First-principles data

DFT-LDA predicts that NaMg5 in P6/mmm, No. 191 has a mean density of states in a window of roughly ±0.2 eV centred on EF of 0.414 states/eV per atom.
r²SCAN gives V3CdN2 in P63/mmc a mean atomic volume of 11.4 Å3/atom.
r²SCAN gives Sr2Pt3LiSn4 in P-4m2, No. 115 (with the lattice vectors of Sr2Pt3CuSn4) (remark: doubtful) a mean density of states in a window of roughly ±0.2 eV centred on EF of 0.423 states/eV per atom.
HSE predicts that purple gold (AuAl2) (ε_[110] = -2%, uniaxial) has a mean density of states in a window of roughly ±0.2 eV centred on EF of 0.258 states/eV per atom and a mean magnitude of the group velocity on the Fermi surface of 12.58 10⁵ m/s.
GGA-PBEsol predicts that MnCo2Al in Pm-3m, No. 221 has an enthalpy of formation of -0.31 eV atom⁻¹. Experiment gives MnCo2Al (alloy, Pm-3m) a formation enthalpy of -110.4 kJ/mol (298 K, high-temperature direct synthesis calorimetry).
GGA-PBEsol predicts that TiIrSi in Pnma, No. 62 has a mean atomic volume of 14.3 Å3/atom.
GGA-PBEsol predicts that a sheet of HfSn2S6 has a directionally averaged hole effective mass (harmonic mean) of 0.358 m₀.
r2SCAN+D3(BJ) gives C4H4Br2HgN2 in C2/c, No. 15 a mean atomic volume of 14.2 Å3/atom. Experimentally, it has a volume of 14.99 Å³/atom (293 K, diffraction).